DFT results

Compound	Space group	Case	expt.	Functional	Remark	Result
HfSn3O8	I-42m	at 10 GPa	-	PET-MAD-S 1.6 (machine-learned potential)	-	cell volume per atom 11 Å3/atom
indium aluminum nitride InAlN₂	P3m1	-	-	DFT-r2SCAN	-	polycrystalline transverse sound velocity 3.796 km/s; Debye temperature Θ_D from the average sound velocity 537.6 K
niobium zirconium oxide NbZr₂O₆	P3̄m1	-	-	MACE-MPA-0 (machine-learned potential)	without LO-TO splitting	highest optical phonon frequency at Γ 549 cm-1
rock-salt lanthanum nitride	Fm3̄m	-	volume = 18.62 Å³/atom (diffraction)	SCAN	-	cell volume per atom 19 Å3/atom
Ga4Al4P7Sb	Pm	-	-	GFN1-xTB (tight binding)	without LO-TO splitting	highest optical phonon frequency at Γ 394 cm-1
Mo₂V₂S₇Te	P3m1	-	-	PBE+D3(BJ)	-	a-axis length 3.189 angstrom; unit-cell parameter c 23.96 angstrom; ρ_calc 5.080 g/cc; mean nearest-neighbour distance 2.400 angstrom; minimum distance from Mo to its nearest neighbors 2.377 angstrom; maximum distance from Mo to its first-shell neighbors 2.408 angstrom
Re₂O₄Cl₅	P1	biaxially strained by +0.75% in the (001) plane	-	HSE06@PBE	-	maximum spin magnetic moment on a single atom 0.678 μ_B
PtTe₂ (platinum ditelluride)	P3̄m1	(101̄0) in-plane biaxial strain of +2%, no out-of-plane cell relaxation	-	PBE+D3(BJ)	-	lowest zone-center optical phonon frequency (negative if imaginary) 95.93 cm-1